Computed values

r2SCAN predicts that Al₂Ru (Fm3̄m) (in the PtAl₂ lattice) has an elastic constant C44 of 43.21 GPa, a Poisson's ratio (Hill) of 0.334, a longitudinal sound speed in the polycrystalline material of 5.855 km/s, a transverse acoustic velocity vT in polycrystalline form of 2.924 km/s and an elastic-constant Debye temperature TD of 378.9 K. Measurements on unstrained Al2Ru (orthorhombic TiSi2 type, Fddd) find a Debye temperature of 520 K (ceramic, from elastic constants, ultrasonic pulse echo).
B3PW91 gives orthorhombic Bi₂S₃ (4 GPa) a calculated band gap of 2.2 eV. In the lab, Bi2S3 (Pnma) at ambient pressure shows a band gap of 1.3 eV (direct).
WC gives AgInS2 (P3m1) (on the lattice of AgInSe2) a ⟨vF⟩ of 2.757 10⁵ m/s.
WC gives L12 Fe3Ga (Pm-3m) (+0.75% uniaxial strain along [111]) a total magnetic moment per atom of 1.7 Bohr magnetons per atom.
MS1 predicts that Al₃As₃InSb (P1) has a calculated min. direct gap of 1.269 eV.
rev-vdW-DF2 predicts that hexagonal NiO₃Sr (P6₃/mmc) (6 GPa) has a calculated band gap of 1.1 eV.
PBEsol predicts that Lu₃OTi (Pm3̄m) has an atomic volume of 19 Å³ per atom.
HSE06 predicts that HfTi2Ni4Sb4 (Ama2) has a calculated min. direct gap of 0.810 eV.
LDA predicts that Ag8Pb (I4/mmm) (on the lattice of Ag8Ga) has a calculated band gap of 0.0 eV.
PET-OMat-S (machine-learned potential) predicts that Ag4CuAuNb2Te8 (I-4m2) has an elastic constant C44 of 9.33 GPa, a Poisson's ratio (Hill) of 0.283, a longitudinal sound speed in the polycrystalline material of 2.369 km/s, a transverse acoustic velocity vT in polycrystalline form of 1.304 km/s and an elastic-constant Debye temperature TD of 136.2 K.
r2SCAN predicts that Mg8Pd2Ag4SnSi (C2/m) has a length of lattice vector a of 15.65 Å, a unit-cell edge length b of 4.610 Å, a unit-cell edge length c of 8.050 Å, a density ρ of 5.711 g/cm3, an average nearest-neighbor distance of 2.759 Å and an interaxial angle β in the conventional cell of 99.22 degrees.
MACE-MPA-0+D3(BJ) (machine-learned potential) gives CH₄N₂Se (P4̄2₁m) ((001) in-plane biaxial strain of +2%) a strain-induced change in total energy of 0.760 meV/atom and a direction-averaged in-plane stress σip (positive for tension) of 0.397 GPa.